First-principles data

Measurements on SO2 (Aea2) at ambient pressure find a volume of 18.45 Å³/atom (143 K, diffraction). rVV10 gives SO2 [P1, triclinic] (under an applied pressure of 1 GPa) a volume of 16.3 Å³ per atom.

r2SCAN meta-GGA gives Hf2SnGeO8 [C222, orthorhombic] a volume of 13.0 Å³ per atom.